| Formula | Symmetry | Case | Functional | Remark | Result | measured |
|---|---|---|---|---|---|---|
| tetragonal ZnAgMn<sub>6</sub>N<sub>2</sub> | P4/mmm, No. 123 | +2% uniaxial strain along [110] | SevenNet-0 (machine-learned potential) | - | V/N 12.1 Å3/atom | - |
| CuAu-ordered AlGaN<sub>2</sub> | - | - | DFT (LDA) | - | V/N 10.7 Å3/atom | - |
| orthorhombic Ga<sub>6</sub>NP<sub>5</sub> | C222, No. 21 | -1.2% biaxial strain in the (001) plane | DFT-PBE | - | hole effective mass (harmonic mean over directions) 0.198 m₀; strain energy 2.607 meV/atom; mean in-plane stress σ<sub>∥</sub> (positive = tensile) -1.817 GPa | - |
| tetragonal ZrSiO<sub>4</sub> | I-4m2, No. 119 | - | DFT-PBE | doubtful | CBM effective mass 1.19 m₀ | - |
| trigonal NbTaS<sub>3</sub>Se | P3m1, No. 156 | +0.8% biaxial strain in the (0001) plane | PBE+D3(BJ) | - | strain along the (0001) plane normal -0.325 % | - |
| HfMoS4 | - | sheet, +1.5% biaxial strain in its plane | revTPSS | - | vacuum work function 6.25 eV | - |
| tetragonal SnSi<sub>4</sub>C<sub>5</sub> | I-4m2, No. 119 | +1.5% biaxial strain in the (100) plane | PET-OMAD-S (machine-learned potential) | - | strain energy 7.372 meV/atom; mean in-plane stress σ<sub>∥</sub> (positive = tensile) 6.800 GPa | - |
| tetragonal PbAl<sub>2</sub>CaO<sub>6</sub> | P4/mmm, No. 123 | - | DFT-PBE | - | formation energy -2.20 eV atom⁻¹ | - |
| B2 AlNi | - | - | EAM (force field) | - | V/N 13.3 Å3/atom | volume 11.96 Å³/atom (diffraction) |
| MoSi2-type Ni<sub>2</sub>Ta | - | +1.5% biaxial strain in the (100) plane | PBE+SOC | - | density of states N(E) averaged over approximately E<sub>F</sub> ± 0.2 eV 0.501 states/eV per atom; Fermi velocity averaged over the Fermi surface 3.722 10⁵ m/s | - |
| orthorhombic Mo<sub>4</sub>W<sub>3</sub> | Fmmm, No. 69 | -1.6% biaxial strain in the (001) plane | CHGNet 0.3.0 (machine-learned potential) | - | strain energy 7.006 meV/atom; mean in-plane stress σ<sub>∥</sub> (positive = tensile) -4.419 GPa | - |
| tetragonal SnPbSeTe | P4/mmm, No. 123 | +3.6% shear strain between [110] and [001] | SCAN | - | calculated bandgap energy 0.00 eV | - |
| Ag2TaNbO6 | R3 | - | DFT-PBE | - | D<sub>calc</sub> 7.767 g cm⁻³; mean nearest-neighbour distance 2.033 angstrom; lattice parameter a 5.570 angstrom; length of lattice vector c 13.98 angstrom; average nearest-neighbor distance at the 6-coordinate Ag site 2.609 angstrom | - |
| triclinic VLiNaF<sub>6</sub> | P1, No. 1 | - | DFT-r2SCAN | - | maximum site-projected spin moment 0.970 Bohr magnetons | - |
| cubic CoZrF6 | Fm-3m | - | HSE03 | - | calculated bandgap energy 0.00 eV | - |
| CuSbTe2 | P-4m2 | - | PBE+D3(BJ) | - | density of states N(E) averaged over approximately E<sub>F</sub> ± 0.2 eV 0.186 states/eV per atom | - |
| YSc2GaN4 | Cm | on the lattice of YSc2InN4 | DFT-PBEsol | doubtful | CBM effective mass 0.35 m₀ | - |
| wurtzite GaP | - | +2.4% shear strain between [11-20] and [0001] | DFT-PBE | - | mean nearest-neighbour distance 2.374 angstrom; minimum first-shell distance around P 2.374 angstrom; longest P bond length in the first coordination shell 2.392 angstrom | - |
| orthorhombic HgMgF<sub>4</sub> | Cmmm, No. 65 | +0.8% biaxial strain in the (100) plane | DFT-PBE | - | lattice parameter a 7.160 angstrom; unit-cell parameter b 7.329 angstrom; length of lattice vector c 3.326 angstrom; D<sub>calc</sub> 5.724 g cm⁻³; mean nearest-neighbour distance 2.083 angstrom; minimum first-shell distance around Mg 2.001 angstrom | - |
| orthorhombic NiGe | - | - | DFT-PBEsol | - | lattice parameter a 5.327 angstrom; unit-cell parameter b 3.430 angstrom; length of lattice vector c 5.745 angstrom; D<sub>calc</sub> 8.309 g cm⁻³; mean nearest-neighbour distance 2.325 angstrom; minimum first-shell distance around Ge 2.325 angstrom | a = 5.4, b = 3.45, c = 5.85 Å (powder, X-ray diffraction, on the paper's own axes) |
| NiCoPtSi₆ | P3m1 | at 4.5 GPa | DFT-r2SCAN | - | calculated bandgap energy 0.00 eV | - |
| trigonal ZnCd<sub>2</sub>Te<sub>3</sub> | P-3m1, No. 164 | - | SevenNet-0 (machine-learned potential) | - | formation energy -0.27 eV atom⁻¹ | - |
| Li2SbNbO6 | R-3 | +1.5% uniaxial strain along [0001], other dimensions held | DFT-PBE | - | strain energy 1.706 meV/atom; applied uniaxial stress (σ > 0 for tension) 3.298 GPa | - |
| rhombohedral ZnHgSSe | R3m, No. 160 | -1.2% uniaxial strain along [0001] | DFT-PBEsol | without LO-TO splitting | maximum zone-center phonon frequency (no LO-TO splitting) 273 cm^-1 | - |